Simulation summary

Crystal & Space group & Method & Enthalpy of formation [eV atom⁻¹] & lab value \\
\hline
Ta2NbP3 & P-3m1 & PET-OMat-S (machine-learned potential) & -0.5 & - \\
cubic diplatinum silicide & Fm-3m & PBEsol & -0.7 & Pt2Si (I4/mmm): formation enthalpy -190 kJ/mol (298.15 K, calorimetry) \\
zincblende Si0.5Sn0.5 & - & vdW-DF-cx & 0.2 & - \\
tetragonal YMnAs2 & P4/nmm & SevenNet-0 (machine-learned potential) & -0.8 & - \\